Calculated properties

Q: What does r2SCAN+rVV10 give for Th2TlH4 (space group I4/mcm)?
A: The net moment is 0.00 μB per atom.

Q: What does DFT-r2SCAN give for Ru4Rh5 (space group I4/mmm)?
A: The volume is 13.6 Å³ per atom.

Experimentally, AlPt3 (phase not stated) has a density of 17.453 g/cm³ (X-ray).
Task: estimate the DFT-r2SCAN result for cubic AlPt3.
Answer: density 17.28 g/cm³, energy above competing phases 17 meV/atom, cohesive energy 5.88 eV/atom and states at Fermi level 0.69 per eV per atom

Task: estimate the DFT-PBEsol result for V2Si (space group Pnma).
Answer: shear modulus 112 GPa and Young's modulus 284 GPa

Task: estimate the Boltzmann equation in r2SCAN+rVV10 result for the barium strontium thorium telluride Ba2SrThTe7 (space group Imm2, orthorhombic).
Answer: share of the lattice thermal conductivity that is tunnelling between modes in r2SCAN with dispersion forces at 300 K 23.88 %, ratio of the best direction's lattice thermal conductivity to the worst's at 300 K by the Boltzmann equation in r2SCAN 1.36, lattice thermal conductivity in its worst direction at 300 K by the Boltzmann equation in r2SCAN 0.47 W/(m K), mean width of the phonons, as a share of their frequency, in r2SCAN with dispersion forces at 300 K 5.1 % and mean lattice thermal conductivity at 300 K by the Boltzmann equation in r2SCAN 0.54 W/(m K)

Q: What does PBEsol, with the gap widened to HSE06's give for the indium aluminum antimonide InAl3Sb4 (space group P-43m, cubic)?
A: The electronic permittivity with the gap widened to HSE06's is 11.1 and the static permittivity with the gap widened to HSE06's is 12.6.

Task: estimate the G0W0 with spin-orbit coupling result for BaGe2O5 (space group C2/c).
Answer: calculated band gap 6.08 eV

Task: estimate the DFT-r2SCAN result for intermetallic Ti4WIr3 (space group I4/mmm, tetragonal).
Answer: shear modulus 84 GPa and Young's modulus 225 GPa

Task: estimate the Boltzmann equation in the hybrid HSE06, with Zr's mass set to 47.9 result for the lanthanum zirconium oxide La2ZrO5 (space group Pnma, orthorhombic) (temperature: 300, mass of: Zr, mass: 47.9).
Answer: share of the lattice thermal conductivity that is tunnelling between modes at 300 K by the Boltzmann equation in HSE06, with one element's mass changed 10.60 %, share of the heat-carrying phonons' scattering that is by four-phonon collisions at 300 K by the Boltzmann equation in HSE06, with one element's mass changed 3.6 %, free path beyond which half of the heat is carried at 300 K by the Boltzmann equation in HSE06, with one element's mass changed 54.3 nm, lattice thermal conductivity along a at 300 K by the Boltzmann equation in HSE06, with one element's mass changed 3.39 W/(m K), lattice thermal conductivity along b at 300 K by the Boltzmann equation in HSE06, with one element's mass changed 6.69 W/(m K) and lattice thermal conductivity along c at 300 K by the Boltzmann equation in HSE06, with one element's mass changed 3.51 W/(m K)

Task: estimate the DFT-r2SCAN result for the (001) surface plane of hafnium rhodium oxide Hf3RhO (space group Cmcm, orthorhombic).
Answer: surface energy 1.80 J/m²

Task: estimate the DFT-r2SCAN result for the zirconium platinum silicide Zr2PtSi2 (space group Immm, orthorhombic).
Answer: width of the hyperbolic range of photon energy 0.00 eV, chroma C* 1, lightness L* 74, redness a* 0.00, yellowness b* 1 and least plasma energy over polarisations 3.47 eV

Q: What does HSE06 with spin-orbit coupling give for the copper tin germanide Cu4SnGe (space group P-6m2, hexagonal)?
A: The distance between the Fermi level and the nearest Weyl or Dirac point by HSE06 is 0.86 eV and the log10 of the conduction electrons per cm³ at 300 K by HSE06 is 21.66.

Q: What does perturbation theory (r2SCAN) give for zinc blende InP?
A: The electronic permittivity, as AMSET was given it is 9.6.

Task: estimate the DFT-r2SCAN result for intermetallic Mg6Rh5 (space group Immm, orthorhombic).
Answer: energy of formation -0.42 eV per atom

Q: What does DFT-r2SCAN give for the zirconium silicide Zr5Si3 (space group I4/mcm, tetragonal)?
A: The resistivity times mean free path is 23.7 10⁻¹⁶ Ω m², the resistivity times mean free path, along the best axis is 13.5 10⁻¹⁶ Ω m², the resistivity times mean free path, along the worst axis is 38.1 10⁻¹⁶ Ω m² and the spin polarisation of the current, negative for the minority spin is 0.00 %.

Task: estimate the DFT-HSE06 result for Ba2PCl (space group R-3m, rhombohedral).
Answer: calculated band gap 1.90 eV

Task: estimate the r2SCAN+rVV10 result for the SnZnCuAgTe4(103) surface (space group I-4, tetragonal).
Answer: surface energy 0.51 J/m²

Task: estimate the DFT-r2SCAN result for the lanthanum molybdenum nitride LaMoN3 (space group C2/c, monoclinic).
Answer: density 5.63 g/cm³, energy above competing phases -10 meV/atom and cohesive energy 5.89 eV/atom

Task: estimate the r2SCAN+rVV10 result for the (111) surface of Cs2TeO4 (space group Pnma).
Answer: surface energy 0.34 J/m²

Task: estimate the DFT-HSE06 result for Bi2NiO6 (space group P312).
Answer: frequency of the strongest Raman line in HSE06 618 cm⁻¹, scattering efficiency of the strongest Raman line above 50 cm⁻¹ in HSE06 8992.6 10⁻⁹ per cm and steradian, scattering efficiency of all the Raman lines above 50 cm⁻¹, longitudinal ones aside, in HSE06 19789.9 10⁻⁹ per cm and steradian, share of the strongest Raman line in the spectrum's area, in HSE06 45 % and highest vibration at Γ, without the longitudinal shift, in HSE06 618 cm⁻¹

Q: What does r2SCAN+U give for the cadmium manganese oxide Cd2Mn3O8 (space group C2/m, monoclinic)?
A: The free path beyond which half of the heat is carried at 300 K by the Boltzmann equation in r2SCAN+U is 63.3 nm and the share of the heat-carrying phonons' scattering that is by four-phonon collisions at 300 K by the Boltzmann equation in r2SCAN+U is 5.0 %.

Q: What does Boltzmann equation in r2SCAN, with Os's mass set to 101.1 give for FeSi-type OsSi (temperature: 300, mass of: Os, mass: 101.1)?
A: The mean lattice thermal conductivity at 300 K by the Boltzmann equation in r2SCAN, with one element's mass changed is 19.77 W/(m K), the lattice thermal conductivity in its best direction at 300 K by the Boltzmann equation in r2SCAN, with one element's mass changed is 19.77 W/(m K), the lattice thermal conductivity in its worst direction at 300 K by the Boltzmann equation in r2SCAN, with one element's mass changed is 19.77 W/(m K), the ratio of the best direction's lattice thermal conductivity to the worst's at 300 K by the Boltzmann equation in r2SCAN, with one element's mass changed is 1.00, the mean lattice thermal conductivity with one isotope of each element at 300 K by the Boltzmann equation in r2SCAN, with one element's mass changed is 20.02 W/(m K) and the mean width of the phonons, as a share of their frequency, at 300 K by the Boltzmann equation in r2SCAN, with one element's mass changed is 0.50 %.

When Pb3V2O8 (R-3m) is measured, the volume is 16.27 Å³/atom (diffraction).
Task: estimate the DFT-HSE06 result for Pb3V2O8 (space group R-3m).
Answer: volume 14.6 Å³ per atom

Q: What does DFT-r2SCAN give for the (112) surface plane of rhodium zinc silicide Rh4ZnSi2 (space group P4/mmm, tetragonal)?
A: The surface energy is 1.92 J/m².